Simulation summary

Formula, Symmetry, Case, measured, Theory, Remark, Theoretical band gap E_g [eV]
rock-salt MnO, Fm-3m, "(001) surface, 17.4 Å film", bulk MnO (Fm-3m): band gap = 3.6 eV, WC, not the ground state, 0.00
ZrO2, P42/nmc, "(100) surface, 10.9 Å film", "bulk ZrO2 (tetragonal, P42/nmc): band gap = 5.8 eV", HSE06@PBE, -, 5.48
Pd6Pt2GeSi7, Pm, -, -, GGA-PBEsol, -, 0.00
ScGaS3, P3m1, "sheet, 3 layers", -, PBE+D3(BJ), -, 0.00
orthorhombic Sn₃ZnO₄, Pmm2, "isolated sheet, 1-layer", -, HSE06@PBE, -, 3.41
monoclinic TaMoSe₄, Cm, "isolated sheet, 2-layer", -, rVV10, -, 0.00
WMoSSe3, Cm, "sheet, 2 layers", -, HSE06@PBE, -, 1.82
titanium monosilicide, -, "slab cut parallel to the (100) plane, t ≈ 11 Å, outermost Ti atoms replaced with Hf", -, revPBE, -, 0.00